Calculated properties

| compound | space group | system | theory | remark | result | measured |
|---|---|---|---|---|---|---|
| ZrRuFeSn | F-43m | - | DFT (r2SCAN) | - | computed band gap 0.27 eV | - |
| Hf3SSe5 | P31m | - | DFT (r2SCAN) | doubtful: it includes the strain energy of another functional's geometry | formation energy -1.60 eV/atom | - |
| 3R-copper indium oxide | - | - | HISS | - | computed smallest direct gap 3.693 eV; hole mass (harmonic mean over directions) 2.282 m_e | - |
| C6H15N3O7 | P2_1 | - | PET-OMat-S+D3(BJ) (machine-learned potential) | without LO-TO splitting | highest zone-center phonon 3321 cm-1 | - |
| DyNbO4 | C2/c | - | HISS | - | hole mass (harmonic mean over directions) 1.544 m_e; largest spin moment on one atom 4.940 μB | - |
| Ti5Co2 | C2/c | -2% uniaxial strain along [010] | hybrid DFT (HSE06) | doubtful: the average over energy may be far from the value at the Fermi level itself, and can even change the other way | density of states within about 0.4 eV of the Fermi level 0.456 states/eV per atom | - |
| Lu5Sb3S | P63/mcm | - | PET-OMAD-S (machine-learned potential) | - | lowest optical phonon at the zone centre (negative if imaginary) 41.05 cm⁻¹ | - |
| Co3Ni2Cu2 | C2/m | - | HSE03 | - | density of states within about 0.2 eV of the Fermi level 0.305 states/eV per atom; spin polarisation near the Fermi level -35.00 %; largest spin moment on one atom 2.053 μB | - |
| LuPt7 | Fm-3m | - | MVS | doubtful | density of states within about 0.2 eV of the Fermi level 0.914 states/eV per atom | - |
| KHgCl3 | Pm-3m | - | vdW-DF3-opt2 | - | bulk modulus 34 GPa | - |
| Mo2RhNi | Pmmn | - | MACE-MPA-0 (machine-learned potential) | - | formation energy -0.10 eV/atom | - |
| BaAg2ZnSn | Imm2 | - | hybrid DFT (HSE06) | - | volume 25.4 Å³/atom | - |
| SiSb2Te4 | R-3m | R-3m site ordering, fraction of unlike pairs = 20% | SCAN+rVV10 | - | density of states within about 0.4 eV of the Fermi level 0.383 states/eV per atom | - |
| IrCo4Al2 | R3m | - | MACE-MPA-0 (machine-learned potential) | - | bulk modulus 180 GPa | - |
| MgBe7S5Se3 | P3m1 | - | DFT (r2SCAN) | - | onset of strong absorption (10 per μm) 5.245 eV; reflectance at 589 nm 16.60 %; refractive index at 589 nm 2.375; extinction coefficient at 589 nm 0.000; refractive index at 193 nm 3.893; extinction coefficient at 193 nm 1.280 | - |
| AgCu5P | P4/mmm | - | vdW-DF3-opt2 | - | density of states within about 0.2 eV of the Fermi level 0.338 states/eV per atom | - |
| La2Rh4CuBi3 | P-4m2 | - | N12 | - | computed band gap 0.00 eV | - |
| Sc3AlO | Pm-3m | +3% biaxial strain parallel to (111), zero out-of-plane strain | r2SCAN-L | - | density of states within about 0.2 eV of the Fermi level 0.768 states/eV per atom; energy relative to the unstrained cell 21.19 meV/atom; mean in-plane stress, positive in tension 6.905 GPa | - |
| AgCo3Al4 | P4/mmm | - | PET-OMat-S (machine-learned potential) | - | volume 12.8 Å³/atom | - |
| Ti3NbSiC2 | Cmcm | - | vdW-DF3-opt2 | - | volume 12.8 Å³/atom | - |
| MoWC2 | P-6m2 | - | DFT (r2SCAN) | - | bulk modulus 383 GPa | Mo0.5W0.5C (alloy, P-6m2): bulk modulus 399.9 GPa (in situ high-pressure XRD) |
| Sr2ZrHfO6 | P2_1/c | - | DFT (PBEsol) | doubtful | hole mass (harmonic mean over directions) 3.448 m_e | - |
| BaAs2F8 | C2/m | - | MN15 | - | computed smallest direct gap 7.736 eV | - |
| HfGeSeTe3 | Cmc2_1 | - | rev-vdW-DF2 | - | volume 28.6 Å³/atom | - |
| Fe3CoSi4 | R3 | - | DFT (PBEsol) | - | formation energy -0.65 eV/atom | - |
| Ga3PAs2 | I-4m2 | on the lattice of In3PAs2 | DFT (PBEsol) | - | shear modulus (Hill average) 31.21 GPa; Young's modulus (Hill average) 61.90 GPa; elastic constant C11 63.67 GPa; elastic constant C12 -5.11 GPa; elastic constant C13 1.98 GPa; elastic constant C33 57.62 GPa | - |
| silver tetracyanoborate | P-43m | external pressure of 6 GPa | DFT (PBEsol) | doubtful | electron effective mass 3.17 m_e | - |
| YbPt | Pm-3m | +2.4% biaxial strain in the (111) plane | DFT (PBEsol) | - | volume 19.3 Å³/atom | unstrained YbPt (Pnma): volume 20.63 Å³/atom (diffraction) |
| AgZnNbO4 | I-4 | -1.5% biaxial strain in the (001) plane | DFT (PBEsol) | - | volume 15.9 Å³/atom | - |
| Zr2N2O | I4/mmm | +3% biaxial strain parallel to (100), zero out-of-plane strain | SCAN+rVV10 | doubtful | electron effective mass 0.40 m_e | - |
| AgAlS2 | P3m1 | -0.5% uniaxial strain along [11-20] | WC | - | energy relative to the unstrained cell 0.147 meV/atom; uniaxial stress, positive in tension -0.517 GPa | - |
| TaNi4Al5 | P4/mmm | +1.5% biaxial strain parallel to (001), zero out-of-plane strain | DFT (r2SCAN) | - | mean distance to the nearest neighbour 2.534 Å; shortest distance from Ni to its first shell of neighbours 2.489 Å; longest distance from Ni to its first shell of neighbours 2.505 Å | - |